First-principles data

Au1 Pd5 Sn3 (P6<sub>3</sub>/mcm, hexagonal)
functional: DFT (r2SCAN)
calculated density: 11.67 g/cm^3
energy relative to the most stable decomposition products: 22 meV atom⁻¹
E<sub>coh</sub> per atom: 4.19 eV/atom
density of states at the Fermi level: 0.28 per eV per atom

Ag7 Cd1 (Fm-3m, cubic)
functional: anisotropic Eliashberg theory in r2SCAN
anisotropic Eliashberg Tc with the r2SCAN functional (incl. SOC correction, if any): 0.0 K

Ru1 Zn5 (P-62m, hexagonal)
functional: DFT (r2SCAN)
resistivity ρ at 300 K: 17.0 μΩ cm

Sb1 Se1 (P-3m1, trigonal)
functional: r2SCAN+rVV10
net spin moment: 0.00 μB/atom

Cu1 In1 Mg2 S4 (I-42m, tetragonal)
functional: DFT (r2SCAN)
net spin moment: 0.00 μB/atom

Nb5Sb4 (I4/m)
functional: the bands' velocities (r2SCAN, with PBEsol's spin-orbit correction)
r²SCAN intraband plasma frequency with spin-orbit coupling correction, if any: 2.62 eV

Au1 Mg1 Sb1 (F-43m, cubic), (110) face
functional: DFT (r2SCAN)
specific surface energy: 0.68 J/m²

ordered Mg<sub>0.5</sub>Cd<sub>0.5</sub>Te (P-4m2, tetragonal), (112) face
functional: r2SCAN+rVV10
ionization potential: 5.84 eV

Sc3SbTe3 (Pm-3m)
functional: DFT (r2SCAN)
bulk modulus B<sub>0</sub>: 60 GPa

Br2 Yb1 (Pnnm, orthorhombic), (101) face
functional: DFT (r2SCAN)
remark: may be polar
specific surface energy: 1.16 J/m²

Se5 Zr1 (Cmcm, orthorhombic)
functional: r2SCAN, intrinsic part, bands filled at 300 K
r2SCAN spin Hall conductivity with spin polarization parallel to the spin current: 284 ħ/e S/cm
spin-Hall conductivity (SHC) at the r²SCAN level: 191 ħ/e S/cm

Ca1 Ge1 (Cmcm, orthorhombic)
functional: DFT (r2SCAN)
cell volume per atom: 24.6 Å3/atom

Ge1 Mg2 O4 (Fd-3m, cubic)
functional: r2SCAN, at 300 K with vibrations
vibrationally corrected r²SCAN volume at 300 K: 10.14 Å3/atom
observed: volume 10.01 Å³/atom (diffraction)

La4 N4 Zr1 (R-3m, rhombohedral)
functional: DFT (r2SCAN)
formation energy: -1.42 eV/atom

La2 Se4 Sr1 (I-42d, tetragonal), temperature: 600, carriers: electrons, doping: 19
functional: r2SCAN's bands with HSE06's correction to the gap (with spin-orbit coupling)
bandgap calculated with spin–orbit coupling (SOC): 2.50 eV

Cd3 S1 Se2 (Cc, monoclinic)
functional: r2SCAN+rVV10
cell volume per atom: 27.2 Å3/atom